First-principles data

BEEF-vdW gives AuRbCl₄ (space group C2/c) an atomic volume of 32.9 A^3/atom. In experiments on it, the volume is 29.33 Å³/atom (diffraction).

B3LYP gives VCuRb₂S₄ (space group Fddd) an a-axis length of 5.550 angstrom, a cell parameter along the b axis of 13.877 angstrom and a unit-cell edge length c of 24.276 angstrom. Experimentally, it has a = 5.448, b = 13.31, c = 23.431 Å (X-ray diffraction, on the paper's own axes).

HSE predicts that monoclinic HfO₂ has a theoretical energy gap of 5.72 eV. When it is measured, the band gap is 5.7 eV (monoclinic).

B3LYP predicts that CdI2-type ZrSe₂ (remark: it relaxed far from the starting structure; without LO-TO splitting) has a highest optical phonon frequency at Γ of 251 cm^-1.

r2SCAN0 gives rocksalt LaP a theoretical lowest direct bandgap of 1.29 eV.

SCAN gives CuBiOSe (space group P4/nmm) an isotropic modulus of rigidity of 32.7 GPa, an isotropic Young's modulus of 86.7 GPa, an isotropic Poisson's ratio of 0.328, an elastic tensor component C11 of 150 GPa, an elastic tensor component C12 of 64.2 GPa and an elastic tensor component C13 of 60.7 GPa. Experimentally, CuBiOSe (P4/nmm) has a Young's modulus of 76.5 GPa (tetragonal, ZrSiCuAs type) and a Poisson's ratio of 0.25.

mTASK predicts that perite BiPbO₂Cl (r2SCAN-optimized structure) has a theoretical energy gap of 3.65 eV. In experiments on it, the optical gap is 2.45 eV (at an unstated temperature, by diffuse reflectance, on a powder).

r2SCAN+U with independent particles and HSE06's gap, where absorption reaches 1 per μm predicts that WMnO₄ (space group P2/c) (lattice parameters and atomic positions from r2SCAN+U) (remark: by direct transitions alone, 0.12 eV above the indirect gap) has a theoretical optical bandgap (Eg^opt) of 3.48 eV.